First-principles data

Measurements on Al2O3 (R-3c) find a band gap of 8.8 eV. With DD-r2SCANH, we obtain for α-Al2O3 (R-3c) a calculated bandgap energy of 10.2 eV. Calculations on NaCaCuSiC<sub>6</sub> (P3m1, #156) with r2SCAN yield a shear modulus of 57 GPa and an E-modulus of 141 GPa. With r2SCAN, we obtain for a (212)-oriented TaRh<sub>2</sub>Pt surface (P4/mmm, #123) a workfunction of 4.7 eV. Experimentally, Na2Si2O5 (natrosilite (β), P21/c) has a density of 2.48 g/cm³ (measured specific gravity). With r2SCAN, we obtain for sodium disilicate (I4/m, #87) a calculated density of 2.42 g/cm3, an energy above the convex hull of competing phases of 67 meV per atom and a cohesive energy per atom of 5.52 eV per atom. Calculations on a (001)-oriented BaIrSb<sub>2</sub> surface (Cmcm, #63) with r2SCAN+rVV10 yield an E<sub>surf</sub> of 0.8 J/m^2. With r2SCAN, we obtain for MnAu3Pb2Sn2 (P-3m1) a shear modulus of 21 GPa and an E-modulus of 58 GPa. With r2SCAN, we obtain for Rb<sub>2</sub>LiAlF<sub>6</sub> (Fm-3m, #225) a net magnetization of 0.0 μ_B/atom. With r2SCAN, we obtain for a (100)-oriented Cs<sub>16</sub>Ag<sub>7</sub>Bi<sub>8</sub>GaCl<sub>48</sub> surface (Fm-3m, #225) an E<sub>surf</sub> of 0.2 J/m^2.